At the HSE06 level, Cd<sub>2</sub>Fe<sub>3</sub>Si (space group R-3m, rhombohedral) (+1.6% biaxial strain in the (0001) plane) shows a volume of 15.8 Å³ per atom.

At the PET-OMAD-S (machine-learned potential) level, ordered Sr<sub>0.5</sub>Ca<sub>0.5</sub>Te (space group R-3m, rhombohedral) (remark: without LO-TO splitting) shows a top optical phonon of 195 cm⁻¹.

According to LDA (VWN), NaAsF<sub>6</sub> (sodium hexafluoroarsenate) (space group R-3, rhombohedral) has a calculated smallest direct gap of 5.563 eV.

At the mBEEF level, MgTi<sub>2</sub>Au<sub>3</sub> (space group P4/mmm, tetragonal) shows an energy of formation of -0.63 eV per atom.

According to PBEsol, LuTl<sub>2</sub>InCl<sub>6</sub> (space group R3, rhombohedral) has a static permittivity of 12.6.

According to HSE06, CaC2-type barium peroxide (-3% biaxial strain in the (110) plane) has a volume of 15.9 Å³ per atom. Experiment gives unstrained BaO2 (I4/mmm) a volume of 16.52 Å³/atom (diffraction).

At the PBEsol level, CaZnIn (space group C2/m, monoclinic) shows an electron-phonon coupling constant λ of 0.331 and an electrons' mean free path at 300 K of 9.319 nm.

At the r²SCAN+D4 level, CaZnO<sub>2</sub> (space group R-3m, rhombohedral) shows a calculated band gap of 2.71 eV.

At the r²SCAN0+SOC level, PbZn<sub>4</sub>S<sub>3</sub>Se<sub>2</sub> (space group C2/m, monoclinic) shows a calculated band gap of 1.40 eV.

At the r²SCAN+D3(BJ) level, BaSr5Si2O10 (space group Fmm2) shows a mean electron mass of 0.45 electron masses.

According to LDA, CdGe2ZnO4 (space group Pm) (remark: doubtful: it relaxed to a cell whose proportions differ from the given one's by over 8%) has a mean electron mass of 0.52 electron masses.

According to LDA, As<sub>2</sub>SO (space group P-1, triclinic) has a density of states within about 0.4 eV of the Fermi level of 0.185 states/eV per atom, a shear modulus (Hill average) of 16.82 GPa, a Young's modulus (Hill average) of 43.82 GPa, a highest zone-centre vibration of the computed cell of 525.7 cm⁻¹ and a Poisson's ratio (Hill average) of 0.302.